Computed values

Compound & Symmetry & Case & Method & Remark & Result & experiment \\
\hline
LiSbF2Br2 & P4mm & - & PBE+D3(BJ) & - & electron band mass 0.29 m_e & - \\
LaYCr2O6 & R3 & - & PBE0 & - & calculated lowest direct bandgap 5.213 eV; maximum site-projected spin moment 2.834 μB & - \\
Sr2NbRuO6 & #87 & - & r2SCAN & - & magnetic moment 0.10 μB/atom & - \\
CdHgTe2 & P3m1 & +0.5% biaxial strain in the (0001) plane & PBEsol & - & lowest q = 0 optical phonon frequency ν_opt (minus sign if imaginary) 20.91 1/cm & - \\
Li4SrCS & #187 & - & PBEsol & - & formation energy -0.15 eV atom⁻¹ & - \\
BaPbHf2O6 & #25 & - & PBE & - & lowest q = 0 optical phonon frequency ν_opt (minus sign if imaginary) 30.09 1/cm & - \\
ordered ZnS0.5Se0.5 & #156 & - & r2SCAN & - & calculated E_g 2.09 eV & - \\
ordered Hf0.75Zr0.25O2 & #115 & - & TPSS & doubtful & hole eff. mass (directional harmonic avg.) 1.239 m_e & - \\
η-AuSn4 & #68 & (001)-plane biaxial strain: -0.75% & PBEsol & - & D(E) averaged from about 0.2 eV below to about 0.2 eV above E_F 0.427 states/eV per atom; average in-plane normal stress (+ tensile, − compressive) -0.766 GPa & - \\
TiNb3Si2C6 & P3m1 & - & r2SCAN & - & V/N 12.8 A^3/atom & - \\
ordered HgS0.5Te0.5 & #115 & (001)-plane biaxial strain: +0.5% & r2SCAN & - & lattice strain perpendicular to the (001) planes -0.737 % & - \\
InGaO3 & #8 & - & HSE06@PBE & - & calculated E_g 3.12 eV & InGaO3 (β-Ga2O3 type, C2/m): band gap = 3.3 eV (approximate) \\
Cs2TlMnH6 & #225 & - & PBEsol & - & spin polarization around the Fermi energy -30.95 %; maximum site-projected spin moment 3.158 μB & - \\
MgCdHgSe3 & P3m1 & - & r2SCAN+SOC & - & V/N 28.1 A^3/atom & - \\
CdMg3S2Se2 & Cmm2 & +1.5% biaxial strain in the (001) plane & HSE06@PBE & - & calculated E_g 3.15 eV & - \\
TaSi2 & #191 & - & PET-OMAD-S (machine-learned potential) & - & formation energy -0.06 eV atom⁻¹ & TaSi2 (P6222): formation enthalpy = -28 kcal/mol, or -0.405 eV/atom (298 K) \\
Cs2AuYI6 & P4/mmm & - & MACE-MPA-0 (machine-learned potential) & - & incompressibility 12 GPa & - \\
WMoSe2Te2 & #187 & - & LDA & - & hole eff. mass (directional harmonic avg.) 0.612 m_e & - \\
Cd2Zn2S3Se & #156 & (0001)-plane biaxial strain: -1.5% & LDA & - & calculated E_g 0.89 eV & - \\
Zn2PbSn & #6 & (001)-plane biaxial strain: +2% & PBE & - & a-axis length 4.239 Å; cell length b 4.250 Å; unit-cell parameter c 5.561 Å; density 8.121 g/cm^3; mean nearest-neighbour distance 2.773 Å; shortest Sn–neighbor distance in the first coordination shell 2.939 Å & - \\
MgSc2ZrO6 & #14 & - & PBEsol & - & V/N 11.0 A^3/atom & - \\
Hf3Zr4N7 & Immm & - & r2SCAN & - & calculated E_g 0.00 eV & - \\
Pb2FeTaO6 & #123 & +1.8% shear deformation between [110] and [001] & PBEsol & not the ground state & magnetic moment 0.38 μB/atom & - \\
Fe5Pd & #164 & - & EAM (force field) & without LO-TO splitting & highest Γ-point phonon frequency 252 1/cm & - \\
MnCoNi2 & #160 & - & MACE-MPA-0 (machine-learned potential) & without LO-TO splitting & highest Γ-point phonon frequency 240 1/cm & - \\
La2SSe2 & #187 & (10-10) biaxial strain, ε_∥ = +2.4%, ε_⊥ = 0 & HSE06@PBE & - & calculated E_g 2.03 eV & - \\
GePb6C7 & #160 & - & PET-MAD-S 1.6 (machine-learned potential) & doubtful: it includes the strain energy of another functional's geometry & formation energy 1.29 eV atom⁻¹ & - \\
TaC & #216 & - & r2SCAN & - & V/N 13.9 A^3/atom & TaC (Fm-3m): volume = 11.04 Å³/atom (diffraction) \\
GaAlB2N4 & #187 & - & LDA & - & hole eff. mass (directional harmonic avg.) 0.528 m_e & - \\
MnCr2O4 & #109 & (100)-plane biaxial strain: +3% & PBEsol & - & V/N 10.6 A^3/atom & unstrained MnCr2O4 (Fd-3m): volume = 10.72 Å³/atom (diffraction) \\
InGa2PAs2 & #44 & - & HSE06@PBE & - & calculated lowest direct bandgap 1.064 eV & - \\
ordered ZnS0.75Te0.25 & #156 & - & MACE-MPA-0 (machine-learned potential) & without LO-TO splitting & highest Γ-point phonon frequency 303 1/cm & - \\